Simulation summary

With GGA-PBEsol, we obtain for the Ag-Cu-Co-Sn compound Ag2Cu3CoSn2 [#6] an enthalpy of formation of 0.07 eV/atom. With r²SCAN, we obtain for Zr2V4Mo2Si3Ge [#5] an enthalpy of formation of -0.37 eV/atom. Calculations on TaZr2Ru4Ge2Si2 [Immm] with PET-OMAD-S (machine-learned potential) yield an enthalpy of formation of -0.64 eV/atom. Calculations on the Zr-V-Ni compound Zr2VNi3 [#166] with r²SCAN+rVV10 (remark: doubtful: it includes the strain energy of another functional's geometry) yield an enthalpy of formation of -0.30 eV/atom. Calculations on NaUO3 [Pm-3m] with HSE06 yield an enthalpy of formation of -3.07 eV/atom. In experiments on NaUO3 (Pnma), the formation enthalpy is -1495 kJ/mol (give or take 0.021, at 298 K, by solution calorimetry). Calculations on the beryllium cadmium telluride BeCd2Te3 [#36] with LDA yield an enthalpy of formation of -0.35 eV/atom. Calculations on the niobium vanadium antimonide NbV2Sb [#63] with PET-MAD-S 1.6 (machine-learned potential) yield an enthalpy of formation of -0.02 eV/atom. Calculations on BaLaO [P4/nmm] with HSE06 (remark: doubtful: it includes the strain energy of another functional's geometry) yield an enthalpy of formation of -1.96 eV/atom.